DFT results

| formula | space group | system | observed | functional | volume [Å³ per atom] |
|---|---|---|---|---|---|
| Sb | Im-3m | at 4 GPa | Sb (R-3m) at ambient pressure: volume 30.14 Å³/atom (diffraction) | SevenNet-l3i5 (machine-learned potential) | 25.7 |
| C16H4Cl4N4 | P-1 | 4 GPa | C16H4Cl4N4 (P-1) at ambient pressure: volume 12.89 Å³/atom (296 K, diffraction) | HSE06+D3 | 10.8 |
| SnBi4Te4 | C2/m | - | - | r2SCAN | 35.7 |
| AgCuNi | Imma | 4.5 GPa | - | PBEsol | 12.5 |